First-principles data

When Co₃Mn (Pm3̄m, no. 221) is calculated with PBEsol, the volume is 10 Å³/atom.
When AlLiO₆Sn₂ (R3, no. 146) is calculated with rigid-ion Morse (force field), the elastic constant C44 is 56.82 GPa, the Poisson's ratio (Hill average) is 0.313, the longitudinal speed of sound in a polycrystal is 6.796 km/s, the transverse speed of sound in a polycrystal is 3.547 km/s and the elastic Debye temperature is 538.6 K.
When TaNbW2S8 (P1) is calculated with r²SCAN+D3(BJ) (remark: doubtful: the average over energy may be far from the value at the Fermi level itself, and can even change the other way), the density of states within about 0.4 eV of the Fermi level is 0.373 states/eV per atom.
We ran SCAN on a sheet of AlN and found that its hole mass (harmonic mean over directions) is 1.471 m_e.
We ran PBE+D3 on wurtzite InSb and found that its shear modulus (Hill average) is 20.15 GPa, its Young's modulus (Hill average) is 52.14 GPa, its elastic constant C11 is 71.22 GPa, its elastic constant C12 is 31.13 GPa, its elastic constant C13 is 22.43 GPa and its elastic constant C33 is 85.25 GPa. In the lab, InSb (F-43m) shows a shear modulus of 22.1 GPa (isotropic average of measured elastic constants). In the lab, InSb (zincblende, F-43m) shows a Young's modulus of 61.9 GPa (isotropic polycrystal average).
We ran LDA on Pb3ZrTi2O9 (Pmm2) (+3% biaxial strain in the (010) plane, other dimensions held) and found that its hole mass (harmonic mean over directions) is 0.524 m_e, its energy relative to the unstrained cell is 16.51 meV/atom and its mean in-plane stress, positive in tension is 6.674 GPa.
When Li2InPb (Fm-3m) is calculated with PBE, the bulk modulus is 33 GPa.
When FeCoPtNi (Pmmm) (+2.4% biaxial strain in the (010) plane) is calculated with EAM (force field), the energy relative to the unstrained cell is 3.730 meV/atom and the mean in-plane stress, positive in tension is 1.758 GPa.
We ran PBE on a 2D form of BrClO₂V₂ (remark: doubtful) and found that its work function is 5.0 eV.
When O₁₃Pb₄Sn₂Ta₂ (Imm2, no. 44) is calculated with PBE, the hole mass (harmonic mean over directions) is 1.329 m_e.
We ran PBEsol on AgLi₂O₄Ta (P6̄m2, no. 187) and found that its energy of formation is -1.7 eV/atom.
When GeNi₄Si₃ (R3, no. 146) is calculated with MACE-MPA-0 (machine-learned potential), the elastic constant C44 is 47.75 GPa, the Poisson's ratio (Hill average) is 0.357, the longitudinal speed of sound in a polycrystal is 5.962 km/s, the transverse speed of sound in a polycrystal is 2.813 km/s and the elastic Debye temperature is 415.7 K.
When F₂Pb (P4₂/mnm, no. 136) is calculated with PBEsol, the energy of formation is -2.3 eV/atom. When F2Pb (phase not stated) is measured, the formation enthalpy is -663 kJ/mol (298 K).
When O₁₃Zr₈ (R3̄, no. 148) is calculated with HSEsol, the calculated smallest direct gap is 1.224 eV.
We ran mBJ on Na₂O₃Zn₂ (P2₁/c, no. 14) and found that its mean electron mass is 0.43 m_e.
We ran PBEsol on GaO₆Sr₂V (Fm3̄m, no. 225) (remark: doubtful) and found that its hole mass (harmonic mean over directions) is 1.103 m_e.
When Pd₆ScTa (P4/mmm, no. 123) (uniaxially strained by +1.5% along [110]) is calculated with PBEsol, the volume is 15 Å³/atom.
When SeTe₇V₃W (Pm, no. 6) (keeping the WMo₃SeTe₇ lattice) is calculated with LDA, the density of states within about 0.4 eV of the Fermi level is 0.761 states/eV per atom.
We ran MACE-MPA-0 (machine-learned potential) on C₃Hf₃Mo₂N₃W (P31m, no. 157) (biaxially strained by -1% in the (0001) plane) and found that its energy relative to the unstrained cell is 3.406 meV/atom and its mean in-plane stress, positive in tension is -4.928 GPa.
When FeCoB2 (I-4m2) is calculated with PBE, the net moment is 0.4 μB/atom.
We ran r2SCAN on Mg4HfTiO8 (P2221) (remark: doubtful) and found that its mean electron mass is 5.25 m_e.
When Nb2Zr2N3 (I4/mmm) (+3.6% uniaxial strain along [110]) is calculated with PBE, the calculated band gap is 0.0 eV.
When Al₃N₈V₃ (P6̄, no. 174) ([11̄00]–[0001] shear strain: +2.25%) is calculated with PET-OMat-S (machine-learned potential), the energy relative to the unstrained cell is 0.840 meV/atom and the shear stress is 0.957 GPa.
We ran r²SCAN+D3(BJ) on BiBr (C2/m) (on the lattice of BiI) and found that its hole mass (harmonic mean over directions) is 0.835 m_e.